Computed values

With r²SCAN+rVV10, we obtain for TiZrSnS6 (space group R3) an energy of formation of -1.3 eV/atom.
With MACE-MPA-0 (machine-learned potential), we obtain for rhombohedral CGe6PbSi6 (space group R3m) a lowest optical phonon at the zone centre (negative if imaginary) of 29.46 cm⁻¹.
Calculations on hexagonal N (space group P6_3/mmc) (at 1 gigapascals) with LDA yield a calculated smallest direct gap of 6.060 eV. Experimentally, N2 (Pa-3) has an optical gap of 8.5 eV (film, 6 K, VUV absorption).
With HISS, we obtain for monoclinic Ag3Pd4Sn2 (space group C2/m) a density of states within about 0.2 eV of the Fermi level of 0.217 states/eV per atom.
Calculations on rhombohedral Al4IrNi2Rh (space group R-3m) with r2SCAN yield a lattice constant a of 4.156 Å, a lattice constant c of 20.36 Å, a density of 8.513 g/cm³ and a mean distance to the nearest neighbour of 2.541 Å.
With r²SCAN+D3(BJ), we obtain for rhombohedral As4Te3 (space group R-3m) (+3% axial strain in the [0001] direction) a lattice constant a of 3.946 Å, a lattice constant c of 81.86 Å, a density of 6.160 g/cm³, a mean distance to the nearest neighbour of 2.762 Å, a shortest distance from As to its first shell of neighbours of 2.589 Å and a longest distance from As to its first shell of neighbours of 2.963 Å.
With vdW-DF-C09, we obtain for hexagonal CsKPdSi2 (space group P-6m2) (remark: doubtful) a hole mass (harmonic mean over directions) of 0.745 m_e.
Calculations on Ag2Bi2ZrO4Se2 (space group I4/mmm) with mBJ yield a mean electron mass of 0.30 m_e.
Calculations on orthorhombic Al4IrLu2Ni (space group Amm2) ((010) biaxial strain, ε∥ = +3%, ε⊥ = 0) with PBEsol yield a density of states within about 0.2 eV of the Fermi level of 0.519 states/eV per atom, an energy relative to the unstrained cell of 20.56 meV/atom and a mean in-plane stress, positive in tension of 6.053 GPa.
With PBEsol, we obtain for cubic MnNi2Sb (space group Pm-3m) a net moment of 1.1 μB/atom. In the lab, MnNi2Sb (Fm-3m) shows a saturation moment per atom of 0.8175 μB (low-temperature magnetization).
Calculations on CdAc2O4 (space group I4/mmm) with SevenNet-0 (machine-learned potential) (remark: without LO-TO splitting) yield a top optical phonon of 591 cm-1.
With HSE06+D3(BJ), we obtain for trigonal As5GaSe6Te3 (space group P3m1) (+1.5% isotropic strain within the (0001) plane) a calculated smallest direct gap of 0.757 eV.
With PBEsol, we obtain for LiScHf2O6 (space group R3) an energy of formation of -3.4 eV/atom.
With PBEsol+DMFT, we obtain for trigonal Cd2MnO3 (space group P-3m1) a calculated band gap of 1.2 eV.
With PBEsol, we obtain for tetragonal BiNbO4 (space group I4_1/a) a lowest optical phonon at the zone centre (negative if imaginary) of 69.64 cm⁻¹.
Calculations on orthorhombic MnScSn (space group Pnma) with HSE06 yield a net moment of 0.0 μB/atom.
Calculations on cubic Ag3P (space group Pm-3m) with WC yield a mean electron mass of 0.28 m_e.
Calculations on orthorhombic ordered Sn0.6Si0.1Ge0.3 (space group Imm2) (at 0.5 gigapascals) with HSE06 yield a density of states within about 0.2 eV of the Fermi level of 0.033 states/eV per atom.
With HISS, we obtain for orthorhombic Al2Co3Ir2Pt (space group Pmmm) (-1% isotropic strain within the (001) plane) a calculated band gap of 0.0 eV.
With PBEsol, we obtain for orthorhombic O4SiTi (space group Pmmm) (-1% isotropic strain within the (001) plane) a lowest optical phonon at the zone centre (negative if imaginary) of -72.85 cm⁻¹.
With PBEsol, we obtain for orthorhombic Cr2N4TiV (space group Pmm2) (at 4.5 gigapascals) (remark: doubtful) a volume of 9 Å³/atom.
With PBEsol, we obtain for rhombohedral ordered Mg0.8Zn0.2Se (space group R-3m) an energy of formation of -1.1 eV/atom.
With HSE06, we obtain for orthorhombic As2Cs3Na6O12Sb (space group I222) (+1.5% [010]/[001] shear strain) a calculated smallest direct gap of 4.628 eV.
With r²SCAN0, we obtain for trigonal LaO12Sb2Sn2Y (space group P31m) (+2.25% isotropic strain within the (0001) plane) a calculated smallest direct gap of 4.377 eV.